DFT results

Within GGA-PBEsol, Cu2MoTi [#47] is found to have a calculated band gap of 0.00 eV.
rutile-type osmium(IV) oxide (at a pressure of 7.5 GPa) was studied in GGA-PBEsol, where its cell parameter a equals 4.427 angstrom, its c-axis lattice parameter equals 3.182 angstrom, its ρ_calc equals 11.84 g/cm^3, its nearest-neighbor distance averaged over all atoms equals 1.936 angstrom, its shortest Os–neighbor distance in the first coordination shell equals 1.936 angstrom and its distance from Os to its farthest first-shell neighbor equals 1.989 angstrom. In experiments on OsO2 (tetragonal, P42/mnm) at ambient pressure, a = 4.51, c = 3.19 Å and the density is 11.37 g/cm³ (294 K).
Within PET-OMAD-S (machine-learned potential), akimotoite (MgSiO3) [R-3] (at 3 GPa) is found to have a mean atomic volume of 8.7 A^3/atom. Experiment gives MgSiO3 (R-3) at ambient pressure a volume of 8.75 Å³/atom (diffraction).
Within GGA-PBEsol, AgAl3 [#139] is found to have an in-plane ρλ product of 6.536 10⁻¹⁶ Ω m² and a ρλ along the c-axis of 7.199 10⁻¹⁶ Ω m².